Computed values

formula, symmetry, system, theory, electron affinity [eV], measured
tetragonal germanium dioxide, -, "(100)-oriented surface, 13.3-Å-thick slab", PBE+D3(BJ), 6.3, -
ZnMgO2, P-6m2, "(11-20)-oriented surface, 8.8-Å-thick slab", PBE, 3.6, -
BeK4PAs, R3m, "(11-20)-oriented surface, 5.7-Å-thick slab", LDA, 0.7, -
wurtzite ZnSe, P63mc, "(10-10) surface, 10.3 Å film", PBE, 3.8, ZnSe (F-43m): electron affinity = 3.9 eV
GaAl4P5, I-4, "(100) surface, 13.1 Å film", HSE06@PBE, 4.5, -
pyrite-type ZnSe2, Pa-3, "(110) surface, 9.0 Å film", LDA, 4.7, -
Sn3Si, P3m1, "(11-20) surface, 6.6 Å film, hydrogen-capped", PBE, 3.4, -
GaScN2, P3m1, "(11-20)-oriented surface, 6.7-Å-thick slab", PBE, 2.6, -
wurtzite indium antimonide, P63mc, "(10-10)-oriented surface, 11.9-Å-thick slab", r²SCAN, 3.9, InSb (F-43m): electron affinity = 4.59 eV
β-InSe, P63/mmc, "sheet, 2 layers", r²SCAN+rVV10, 4.5, "InSe (layered, R3m): electron affinity = 4.45 eV (few layers)"
Hf2SSe3, Pm, "sheet, 2 layers", LDA, 5.4, -
Al2Ga2P3As, R3m, "(11-20)-oriented surface, 3.9-Å-thick slab", PBE, 3.7, -